{"compound": "C₂Si₃", "space_group": "#74", "system": "at 1.5 GPa", "method": "GFN1-xTB (tight binding)", "remark": "doubtful: it relaxed to a cell whose proportions differ from the given one's by over 8%", "volume [Å³ per atom]": 13.4}
{"compound": "Ru2Co11NiZn2", "space_group": "I4/mmm", "method": "PET-OMat-S (machine-learned potential)", "volume [Å³ per atom]": 11.4}
{"compound": "tetragonal Mo5Si3", "space_group": "I4/mcm", "system": "at 4 GPa", "method": "MACE-MPA-0 (machine-learned potential)", "volume [Å³ per atom]": 14.1, "measured": "Mo5Si3 (I4/mcm) at ambient pressure: volume = 14.17 Å³/atom (diffraction)"}
{"compound": "Pt₃AgRu₄", "space_group": "#10", "method": "PBEsol", "volume [Å³ per atom]": 14.3}
{"compound": "Ta2TiWN2", "space_group": "P21/m", "method": "r²SCAN", "volume [Å³ per atom]": 12.5}
{"compound": "C16H11ClO", "space_group": "P1", "system": "-1% biaxial strain in the (001) plane", "method": "rVV10", "volume [Å³ per atom]": 9.8, "measured": "unstrained C16H11ClO (P1): volume = 10.22 Å³/atom (100 K, diffraction)"}
{"compound": "Ag₂ZnGeS₂Se₂", "space_group": "#42", "method": "r²SCAN", "volume [Å³ per atom]": 23.1}
{"compound": "KRb₂Ag₃O₆", "space_group": "#10", "method": "HSE06", "volume [Å³ per atom]": 17.2}